Computed values

Compound	Symmetry	System	experimental value	Theory	Remark	Result
C40 Si₂Ta(0001) slab	-	8.7 Å thick film	-	DFT (PBEsol)	-	surface energy 2.60 J/m2
AlCuTe₂(110) slab	I4̄2d	10.8 Å thick film	-	PBEsol+D3	doubtful: it includes the strain energy of another functional's geometry	surface energy 0.57 J/m2
Al₂InN₄Y	Cmmm	-	-	revTPSS	-	electron effective mass 0.15 m_e
GaInN₄Sc₂(110) slab	P4/mmm	11.2 Å thick film	-	DFT (PBEsol)	-	surface energy 1.00 J/m2
AlCu₃In₂O₆	C2/m	-	-	SevenNet-0 (machine-learned potential)	-	lowest optical phonon at the zone centre (negative if imaginary) 61.45 cm⁻¹
α-TeO2	P41212	neutral Te vacancy, 24-atom cell, Te-rich	-	DFT (PBE)	doubtful: it includes the strain energy of another functional's geometry	formation energy 5.65 eV
spinel MgIn2O4	Fd-3m	-	-	DFT (PBEsol)	doubtful: it includes the strain energy of another functional's geometry	formation energy -1.97 eV/atom
Ge₂NbO₈Ti	C222	-	-	MACE-MPA-0 (machine-learned potential)	-	volume 12.2 Å³/atom
Se₂Si	Fdd2	-	Se2Si (Ibam): formation enthalpy = -180 kJ/mol (298 K, thermochemical tables)	SevenNet-l3i5 (machine-learned potential)	-	formation energy -0.46 eV/atom
KYS2	R-3m	(11-20) surface, 4.1 Å film	-	DFT (PBEsol)	-	ionization potential 5.36 eV
AgAsFe(001) slab	P4/nmm	18.3 Å thick film	-	DFT (PBE)	doubtful	surface energy 0.68 J/m2
HfN₆Ti₅	P1̄	substitutional lead impurity at the titanium site (PbTi) (site 1 of 3), 1 out of 15	-	DFT (r2SCAN)	-	lattice constant a 3.081 Å; lattice constant b 6.148 Å; lattice constant c 6.886 Å; mean distance from the doped site to its 6 nearest neighbours 2.351 Å; change in volume per atom 4.075 %
Na4ZrCO6	C2	(100) surface, 9.3 Å film	-	DFT (PBE)	-	electron affinity 1.51 eV
Ge₇Si	R3m	substitutional arsenic impurity at the germanium site (AsGe) (site 2 of 7), 14.3% As doping	-	DFT (PBEsol)	-	lattice constant a 4.074 Å; lattice constant c 38.23 Å; mean distance from the doped site to its 4 nearest neighbours 2.451 Å; change in volume per atom 2.304 %
Sr4ZrSn3O12	P4/m	-	-	SevenNet-0+D3(BJ) (machine-learned potential)	doubtful: the cell and its end members may not have kept one structure	energy of mixing from SrSnO3 and SrZrO3 in the I4/mcm structure -10.05 meV/atom
C15 LaNi₂	Fd3̄m	substitutional platinum impurity at the nickel site (PtNi), 1 out of 16	-	rev-vdW-DF2	doubtful: it includes the strain energy of another functional's geometry	substitution energy -1.29 eV
AsIn₂Sb	P4̄m2	neutral antisite indium on the antimony sublattice (InSb), relative to the pure elements, supercell of 32 atoms	-	DFT (PBEsol)	doubtful: it includes the strain energy of another functional's geometry	formation energy 1.28 eV
GeHf₂O₈Si	I4̄	neutral hafnium vacancy (VHf) (site 2 of 2), supercell of 24 atoms	-	DFT-LDA	-	calculated widest gap near the Fermi level 4.540 eV; calculated gap between filled and empty levels 0.000 eV
In2Al3Sb5	R3m	Si substituting for In (site 1 of 2), 25% Si	-	DFT (PBEsol)	-	lattice constant a 4.459 Å; lattice constant c 53.40 Å; mean distance from the doped site to its 4 nearest neighbours 2.631 Å; change in volume per atom -1.892 %
Pb4SSe2Te	Pmmm	-	-	LAK	doubtful	electron effective mass 0.18 m_e
Hf₃N₄Zr	Cm	-	-	DFT (PBE)	-	lattice constant a 6.335 Å; lattice constant b 10.93 Å; lattice constant c 3.167 Å; density 11.94 g/cm³; mean distance to the nearest neighbour 2.274 Å; mean distance from Zr to its 6 nearest neighbours 2.298 Å
Ge₃Si₈Sn	P1	-	-	GFN1-xTB (tight binding)	-	highest zone-centre vibration of the computed cell 463.9 cm⁻¹; energy of mixing from GeSi2 and SnSi2 in the C2/m structure -37.00 meV/atom
SrAg2	Imma	-	-	DFT (PBE)	-	density of states within about 0.4 eV of the Fermi level 0.388 states/eV per atom
O₂Si	Fddd	neutral silicon vacancy (VSi), supercell of 36 atoms	undoped O2Si (amorphous, fused silica): band gap = 8.9 eV	HSE06@PBE	-	calculated widest gap near the Fermi level 3.837 eV; calculated gap between filled and empty levels 1.378 eV; net spin moment of the cell 4 μB; largest spin moment on one atom 0.583 μB